* KIn6As5Te2 in P-4m2, (001) facet: r2SCAN ionisation energy 2.62 eV
* La3BiO7 in Cmcm: HSE06 calculated E_g^dir 2.99 eV, calculated E_g^SOC 2.76 eV
* double perovskite Ba2MgMoO6: r2SCAN+U magnetization M 0.00 Bohr magnetons per atom
* Ti2Nb4Hg4Al2C3 in R-3m: r2SCAN+rVV10 E_form -0.51 eV atom⁻¹
* CsPt2Sb in Pmmn: HSE06 calculated band gap 0.00 eV
* hafnium tantalum selenide HfTaSe4 in P2/m: r2SCAN+D4 bulk modulus 35 GPa
* thallium lead cadmium bromide TlPbCdBr5 in P21/c: r2SCAN+rVV10 E_form -0.98 eV atom⁻¹
* nickel tantalum oxide Ni5Ta11O32 in Cmmm: r2SCAN (remark: the magnetic order is undecided) maximum local magnetic moment 1.64 μB, saturation magnetisation μ_0M_s 0.19 T, spin polarization ratio at the Fermi energy (absolute value) 100 %, energy by which FM order is favored over the best competing order 1 meV per magnetic atom
* lithium nickel oxide LiNiO2 in C2/m: r2SCAN+U E_form -1.50 eV atom⁻¹ [experiment: LiNiO2 (R-3m): formation enthalpy -1.537 eV/atom (powder, 298 K, high-temperature oxide melt drop solution calorimetry)]
* mercury hafnium oxide HgHfO3 in P-1, (10-1) facet: the study of adsorption in HSE06 (starting from r2SCAN's structures) ΔE_ads(OH) at the HSE06 level 1.96 eV
* Rh4IrCd2SiB2 in P4/mbm: r2SCAN bulk modulus 230 GPa
* KLa2Sb3O11 in Pn-3: r2SCAN calculated band gap 1.55 eV
* Cd(OH)Cl in R3m, gap: HSE06, wavelength: 589, thickness: 500: r2SCAN+rVV10 with independent particles and HSE06's gap variation of the optical absorption onset with polarisation 0.66 eV, linear absorption coefficient at a wavelength of 589 nm 0.00 per μm, theoretical maximum solar cell efficiency for a film 500 nm thick 0.0 %, high-frequency dielectric constant ε_∞ in the independent-particle approximation 3.34, Abbe value 37.6
* hafnium telluride HfTe5 in Cmcm: r2SCAN+rVV10 E_form -0.50 eV atom⁻¹
* Co-Ni-Pt compound Co4Ni5Pt9 in Cmmm, (191) facet: r2SCAN r2SCAN energy change on adsorption of H2O without dissociation -0.55 eV
* rubidium zirconium nitride Rb2Zr9N9 in P4/nmm: r2SCAN+rVV10 mean atomic volume 19.3 Å³/atom
* Mo-Pd compound Mo3Pd2 in I4/mmm: r2SCAN calculated band gap 0.00 eV
* molybdenum nickel gallium nitride Mo6Ni3GaN2 in R32: r2SCAN calculated band gap 0.00 eV
* Co7GeN in F-43m, interstitial H: r2SCAN binding energy for single-H insertion -0.10 eV, partial atomic volume of a single added H atom 3.2 Å^3, ΔM_tot of the cell on adding one H atom 0.70 μB, net magnetic moment reduction caused by one added H atom -0.70 μB
* Cd6Zn(SH)S6Cl in Pmn21: r2SCAN density 4.33 g cm⁻³, energy relative to competing phases 24 meV/atom, cohesive energy (E_coh) 2.82 eV atom⁻¹
* Y-Nb-Sn compound Y7NbSn16 in P-1: r2SCAN E_form -0.55 eV atom⁻¹
* Na4BeGaGe4O12(OH) in P1: HSE06 calculated band gap 4.89 eV
* La4W6O23F in P-1: HSE06 calculated E_g^SOC 2.92 eV, density 6.55 g cm⁻³, energy relative to competing phases 22 meV/atom
* GeTeO4 in P21/m: HSE06 calculated band gap 4.79 eV
* chalcopyrite AgAlTe2: r2SCAN mean atomic volume 30.7 Å³/atom [experiment: volume 29.31 Å³/atom (diffraction)]
* scheelite ZrGeO4: r2SCAN ε_∞ (r2SCAN) 4.54
* MgHfZrCN2 in P3m1: r2SCAN mean atomic volume 11.9 Å³/atom
* silver bismuth chloride Ag3BiCl6 in R-3, point defect Pb_{Bi}: the study of a defect (r2SCAN, against HSE06's band edges, with one trapped carrier's self-interaction removed) energy of formation of the defect with the Fermi energy at the gap centre, in the growth limit that favours it 0.10 eV
* Li16Zn8Al16Se37S2 in P1: HSE06 calculated E_g^dir 3.21 eV, calculated E_g^SOC 3.17 eV
* TlDy15O23(O2) in P1: r2SCAN E_form -3.59 eV atom⁻¹
* Cr4GaB4 in Immm: r2SCAN bulk modulus 230 GPa
* W-Ni-Pt compound WNiPt in P21/m, (101) facet, no spin: r2SCAN specific surface energy 2.75 J/m²